We ran r2SCAN meta-GGA on orthorhombic YGe₃ in Cmcm, orthorhombic and found that its E_form is -0.48 eV atom⁻¹.
When monoclinic Ba₂SiTe₄ in P2₁/m, monoclinic is calculated with r2SCAN+rVV10, the E_form is -1.28 eV atom⁻¹.
When BaIn2As2 in P2/m is calculated with r2SCAN meta-GGA, the E_form is -0.82 eV atom⁻¹.
We ran r2SCAN meta-GGA on Sc2HfSe4 in Cmmm and found that its E_form is -1.77 eV atom⁻¹.
When AgPSe in Pnma is calculated with r2SCAN+rVV10, the E_form is -0.06 eV atom⁻¹.
We ran r2SCAN+U+rVV10 on monoclinic MnTlCsCl₄ in P2₁/m, monoclinic and found that its E_form is -1.69 eV atom⁻¹.
We ran r2SCAN meta-GGA on rhombohedral Nb₂Hf₂C₃ in R3̄m, rhombohedral and found that its E_form is -0.87 eV atom⁻¹.
When LiSb4Se7 in P-3m1 is calculated with r2SCAN+rVV10, the E_form is -0.40 eV atom⁻¹.
When monoclinic Fe₂MnCl₈ in C2/m, monoclinic is calculated with r2SCAN+U+rVV10, the E_form is -1.17 eV atom⁻¹.
When tetragonal Au₂Sc in I4/mmm, tetragonal is calculated with r2SCAN meta-GGA, the E_form is -0.87 eV atom⁻¹. Experimentally, it has a formation enthalpy of -250.2 kJ/mol (high-temperature direct synthesis calorimetry).
When ScVNi2Sn2 in R3m is calculated with r2SCAN meta-GGA, the E_form is -0.45 eV atom⁻¹.
When Ba6Ag2Zn in Fmmm is calculated with r2SCAN meta-GGA, the E_form is -0.16 eV atom⁻¹.
When tetragonal CuBa₂S₂Br₂ in I4/mmm, tetragonal is calculated with rev-vdW-DF2, the E_form is -1.72 eV atom⁻¹.
When orthorhombic Al₂ScB₆ in Pbam, orthorhombic is calculated with r2SCAN meta-GGA, the E_form is -0.36 eV atom⁻¹.
When CuNiMnO4 in Imma is calculated with r2SCANh, the E_form is -1.47 eV atom⁻¹.
We ran HSE06 hybrid DFT on orthorhombic ordered Sn₀.₅Ge₀.₅O₂ in Cmmm, orthorhombic and found that its E_form is -1.64 eV atom⁻¹.